{"formula": "ilmenite NiTiO₃", "sg": "R-3", "xc": "Boltzmann equation in r2SCAN+U", "wave-like tunneling fraction of the lattice thermal conductivity at room temperature from the Boltzmann transport equation with r2SCAN+U [%]": 4.00, "mean phonon Γ/ω at room temperature (r2SCAN+U BTE) [%]": 2.00}
{"formula": "In₂BiTe", "sg": "P4/mmm", "case": "(110) face", "xc": "r2SCAN+rVV10", "surface energy [J m⁻²]": 0.40}
{"formula": "ZnGa5Al6Nb3O24", "sg": "Cm", "xc": "r2SCAN, of the electrons alone, at long wavelengths", "index of refraction (n)": 2.097, "birefringence": 0.581}
{"formula": "Ag₃Sn₃Ge₂P₆", "sg": "I-43m", "case": "(110) face", "xc": "r2SCAN+rVV10", "E_vac − E_VBM [eV]": 5.02}
{"formula": "YTiRuO₆", "sg": "P1", "xc": "DFT-HSE06", "theoretical min. direct gap [eV]": 2.47, "theoretical band gap in the presence of spin-orbit coupling [eV]": 2.37}
{"formula": "beta-Li₃TaO₄", "sg": "C2/c", "lab value": "smallest direct gap 4.85 eV (diffuse reflectance)", "xc": "DFT-r2SCAN", "theoretical bandgap [eV]": 5.15}
{"formula": "Ca₂PtO₄", "sg": "Pbam", "case": "temperature: 300", "xc": "DFT-HSE06", "maximum directional lattice thermal conductivity κ_lat at room temperature (BTE with HSE06 force constants) [W m⁻¹ K⁻¹]": 29.95, "mean phonon thermal conductivity κph at room temperature for isotopically pure material (Boltzmann transport, HSE06) [W m⁻¹ K⁻¹]": 16.27, "fraction of the scattering of heat-carrying phonons arising from four-phonon (4ph) processes in an HSE06 Boltzmann transport calculation at room temperature [%]": 7.8, "κ-weighted median phonon MFP (HSE06, BTE, 300 K) [nm]": 39.5, "κ_lat (a axis, 300 K, HSE06 BTE) [W m⁻¹ K⁻¹]": 7.34, "BTE-calculated LTC along the b axis at room temperature using HSE06 [W m⁻¹ K⁻¹]": 11.02}
{"formula": "HfTaP₂", "sg": "Imm2", "case": "(015) face", "xc": "DFT-r2SCAN", "surface energy [J m⁻²]": 1.99}
{"formula": "AcAg₂Cd", "sg": "Fm-3m", "xc": "DFT-r2SCAN", "atomic volume [Å3/atom]": 25.2}
{"formula": "ZrNbN₂", "sg": "I4₁/amd", "xc": "DFT-r2SCAN", "net spin moment [μB/atom]": 0.00}
{"formula": "RbNbTe₂", "sg": "P6₃/mmc", "xc": "r2SCAN+rVV10", "net spin moment [μB/atom]": 0.00}
{"formula": "Co2O3", "sg": "R-3c", "xc": "r2SCAN+U", "formation energy [eV atom⁻¹]": -1.18}
{"formula": "NbNF2", "sg": "Pmc21", "xc": "DFT-r2SCAN", "ρ [g/cm^3]": 3.76, "cohesive energy per atom [eV atom⁻¹]": 5.63}
{"formula": "half-Heusler ScPtSb", "xc": "DFT-r2SCAN", "formation energy [eV atom⁻¹]": -1.31}
{"formula": "CaSO₄", "sg": "P4₁2₁2", "lab value": "CaSO4 (Cmcm): volume 12.73 Å³/atom (diffraction)", "xc": "r2SCAN+rVV10", "atomic volume [Å3/atom]": 12.5}
{"formula": "CoBO3", "sg": "Ama2", "xc": "DFT-r2SCAN", "thermal-conductivity-weighted median phonon mean free path at room temperature from r2SCAN BTE calculations [nm]": 68.1, "proportion of heat-carrying phonon scattering due to four-phonon interactions in an r2SCAN BTE calculation at room temperature [%]": 6.4}
{"formula": "KCaICl₄", "sg": "Imma", "xc": "HSEsol", "theoretical bandgap [eV]": 3.56}
{"formula": "PbGeAsO6", "sg": "P312", "xc": "r2SCAN+rVV10", "formation energy [eV atom⁻¹]": -1.50}
{"formula": "Pm₂GeO₅", "sg": "P2₁/c", "xc": "DFT-HSE06", "remark": "4f levels left out", "theoretical min. direct gap [eV]": 5.67}
{"formula": "Fr₂Rb₂Se", "sg": "R-3m", "xc": "PBEsol with the coupling to phonons", "electronic specific heat coefficient γ [mJ/(mol K²)]": 7.95}
{"formula": "Ag₂AuRhS₄", "sg": "P2/m", "case": "temperature: 300", "xc": "Boltzmann equation in PET-MAD, on a structure that the potential relaxed and DFT didn't", "relative coherence contribution to the lattice thermal conductivity at room temperature (BTE, machine-learned potential) [%]": 1.46, "4ph share of the total scattering rate of heat-carrying phonons at room temperature (phonon BTE with an ML potential) [%]": 15.6, "Λ at κ_cum/κL = 0.5 (MLP-based phonon BTE, 300 K) [nm]": 22.2, "a-axis lattice thermal conductivity at room temperature (BTE, machine-learned potential) [W m⁻¹ K⁻¹]": 5.48, "BTE-calculated LTC along the b axis at room temperature using a machine-learning force field (MLFF) [W m⁻¹ K⁻¹]": 9.13, "phonon thermal conductivity along the c axis at room temperature from the BTE with an ML potential [W m⁻¹ K⁻¹]": 3.47}
{"formula": "InSb3O6", "sg": "Ia-3", "xc": "r2SCAN+rVV10", "ρ [g/cm^3]": 5.74, "E_compound − E_competing phases [meV/atom]": 269, "cohesive energy per atom [eV atom⁻¹]": 4.11}
{"formula": "delafossite CuScO₂", "sg": "R-3m", "case": "temperature: 300", "xc": "DFT-HSE06", "κL,c (300 K, BTE, HSE06) [W m⁻¹ K⁻¹]": 47.25}
{"formula": "ScHf2N3", "sg": "P63mc", "xc": "DFT-r2SCAN", "net spin moment [μB/atom]": 0.00}
{"formula": "MnGa₂O₄", "sg": "Fd-3m", "xc": "r2SCAN+U", "theoretical min. direct gap [eV]": 2.27}
{"formula": "TlNbSe3", "sg": "P212121", "xc": "r2SCAN+rVV10", "atomic volume [Å3/atom]": 25.6}
{"formula": "Li₃CdZn₂In₃As₃P₃", "sg": "Pmm2", "xc": "DFT-r2SCAN", "optical dielectric constant calculated with r2SCAN": 10.98}
{"formula": "Hg₂Mo₂O₇", "sg": "P-1", "xc": "DFT-r2SCAN", "formation energy [eV atom⁻¹]": -1.60}
{"formula": "BeHfTe", "sg": "Cmcm", "xc": "r2SCAN+rVV10", "net spin moment [μB/atom]": 0.00}
{"formula": "CaBiSiS₄", "sg": "P4/nnc", "xc": "r2SCAN, of the electrons alone, at long wavelengths", "birefringence": 0.281, "index of refraction (n)": 2.294}
{"formula": "K2In2TeS3", "sg": "C2/c", "xc": "r2SCAN+rVV10", "net spin moment [μB/atom]": 0.00}
{"formula": "Be₅PdTe₆", "sg": "P4₂/mmc", "xc": "DFT-HSE06", "theoretical min. direct gap [eV]": 2.13}